ordered Ba1.5Sr0.5C3 (P1) | r2SCAN+rVV10 | incompressibility 54 GPa
ordered In1.5Ga0.5S3 (I41/amd) | r2SCAN+rVV10 | incompressibility 62 GPa
Y16AlSi11 (P-4) | DFT (r2SCAN) | incompressibility 71 GPa
LaY5W4Sb2O24 (P2) | DFT (r2SCAN) | incompressibility 122 GPa
PbMn2O6 (P-31m) | r2SCAN+rVV10 | incompressibility 190 GPa
CsLiPt8Cd2In13 (P4/nmm) | r2SCAN+rVV10 | incompressibility 73 GPa
downeyite (selenium dioxide) | DFT (r2SCAN) | incompressibility 25 GPa
ReAl2 (Immm), spin polarisation off | DFT (r2SCAN) | incompressibility 191 GPa
Lu7Pt16Cu8Be (P4/mmm) | DFT (r2SCAN) | incompressibility 175 GPa
dicobalt boride (Co2B) (P6222) | DFT (r2SCAN) | incompressibility 283 GPa
gadolinium vanadate (GdVO4) (Ia-3d) | DFT (r2SCAN) | incompressibility 98 GPa; vs measured: GdVO4 (I41/amd): bulk modulus 114.6 GPa (powder, ultrasonic measurements)
Ag2BeSiSe4 (I-4) | DFT (r2SCAN) | incompressibility 62 GPa
Li5BiMgSn5O16 (C2221) | DFT (r2SCAN) | incompressibility 93 GPa
Fe8Co16Sn7P (Fm-3m) | DFT (r2SCAN) | incompressibility 184 GPa
TiV2N3 (Immm) | DFT (r2SCAN) | incompressibility 270 GPa
HfB2O5 (C2/c) | DFT (r2SCAN) | incompressibility 107 GPa; vs measured: HfB2O5 (P21/c): bulk modulus 223 GPa (single crystal, synchrotron single-crystal X-ray diffraction in a diamond anvil cell)